DFT results

| formula | symmetry | case | theory | remark | result | measured |
|---|---|---|---|---|---|---|
| Al₂MgSiO₆ | R3̄ | - | SCAN+rVV10 | - | theoretical energy gap 6.67 eV | - |
| Cd₃Ba₃SbAs₂H₃ | R3 | - | WC | - | E_form -0.74 eV per atom | - |
| vanadium tungsten germanide (VWGe) | P6̄2m | - | DFT-PBEsol | - | lowest optical phonon frequency at Γ (imaginary shown as negative) 74.83 cm⁻¹; phonon-limited basal-plane resistivity at 300 K 214.6 μΩ cm; ρc (phonon-limited, 300 K) 88.66 μΩ cm; λ 0.697; 300 K electron mean free path 1.590 nm | - |
| intermetallic Zr₂WIn | P4/mmm | - | DFT-PBEsol | - | direction-averaged ρλ 14.46 10⁻¹⁶ Ω m²; ρλ figure of merit for basal-plane transport 12.66 10⁻¹⁶ Ω m²; product of resistivity and electron mean free path along the c direction 20.20 10⁻¹⁶ Ω m²; VRH Poisson's ratio 0.323; polycrystalline longitudinal elastic wave velocity vl 4.489 km s⁻¹; S-wave velocity of the polycrystalline material 2.297 km s⁻¹ | - |
| intermetallic SrMgGa₃ | I4̄m2 | - | vdW-DF3-opt1 | - | near-Fermi-level density of states (DOS, window half-width ≈ 0.2 eV) 0.267 states/eV per atom | - |
| La₂CF₂ | P3̄m1 | - | DFT-PBEsol | - | E_form -2.32 eV per atom | - |
| gallium arsenide (GaAs) | P6₃/mmc | - | N12 | - | near-Fermi-level density of states (DOS, window half-width ≈ 0.2 eV) 0.406 states/eV per atom; mean carrier speed at the Fermi energy 8.437 10⁵ m/s; ΔE relative to the ZB phase 321.5 meV per atom | - |
| cadmium zinc telluride (CdZn₄Te₅) | P3m1 | - | hybrid DFT (HSE06) | - | theoretical direct band gap 1.851 eV | - |
| ZnCdS2 | Pmc21 | - | r2SCAN+D3(BJ)-ATM | - | ΔH_mix relative to CdS (P63mc) and ZnS (P63mc) 10.98 meV per atom | - |
| Sc₂GeTe | P6₃/mmc | +3.6% [112̄0] uniaxial strain | DFT-PBEsol | without LO-TO splitting | highest optical phonon frequency at Γ 261 cm⁻¹ | - |
| Ti2ZrNi4Sb4 | I-42m | +3% shear strain between [100] and [001] | DD-r2SCANH+SOC | - | theoretical energy gap 0.93 eV | - |
| sodium lanthanum telluride (NaLaTe₂) | R3̄m | - | DFT (r2SCAN) | - | average electron effective mass 0.52 m₀ | - |
| barium tungsten oxide (Ba₃WO₆) | C2/m | - | r2SCAN+D3(BJ)-ATM | - | harmonic average of the effective mass of holes over crystal directions 1.879 m₀ | - |
| intermetallic ScZn₂ | Fd3̄m | - | HSEsol | - | theoretical energy gap 0.00 eV | - |
| Ca₄SSe₃ | P4/mmm | - | DFT (r2SCAN) | without LO-TO splitting | highest optical phonon frequency at Γ 267 cm⁻¹ | - |
| In3BP3Sb | P3m1 | on the lattice of Ga3BP3Sb | DFT (r2SCAN) | - | near-Fermi-level density of states (DOS, window half-width ≈ 0.2 eV) 0.201 states/eV per atom | - |
| intermetallic V₃Co₆ZnGa₂ | Immm | - | DFT (LDA) | - | near-Fermi-level density of states (DOS, window half-width ≈ 0.4 eV) 0.955 states/eV per atom; DOS spin polarization near EF 26.23 %; maximum spin magnetic moment on a single atom 0.743 Bohr magnetons | - |
| lutetium cobalt carbide (LuCoC₂) | Amm2 | - | SCAN+rVV10 | doubtful | mean carrier speed at the Fermi energy 2.549 10⁵ m/s | - |
| sodium lithium telluride (NaLiTe) | Pnma | - | r2SCAN+SOC | - | E_form -1.17 eV per atom | - |
| Mo3Cr | Immm | - | DFT (LDA) | - | near-Fermi-level density of states (DOS, window half-width ≈ 0.2 eV) 0.683 states/eV per atom; mean carrier speed at the Fermi energy 5.913 10⁵ m/s | - |
| rock-salt TiN | - | +2.4% equibiaxial strain in (111) | MEAM (force field) | - | mean atomic volume 9.8 A^3/atom | unstrained TiN (Fm-3m): volume 9.49 Å³/atom (diffraction) |
| Nb3Bi | Pm-3n | - | PET-OMAD-S (machine-learned potential) | - | polycrystalline longitudinal elastic wave velocity vl 4.772 km s⁻¹; S-wave velocity of the polycrystalline material 2.450 km s⁻¹; θD from elastic constants 307.6 K | - |
| LaBi2O4Br | P4/mmm | +1.6% uniaxial strain along [100] | DFT (r2SCAN) | - | strain-induced change in total energy 1.730 meV per atom; uniaxial stress (tension positive) 1.877 GPa | - |
| intermetallic YCu₃AgZn₂ | Fmm2 | - | GAM | - | near-Fermi-level density of states (DOS, window half-width ≈ 0.4 eV) 0.455 states/eV per atom; ΔH_mix relative to YCu₄Zn₂ (I4/mmm) and YAg₄Zn₂ (I4/mmm) 21.73 meV per atom | - |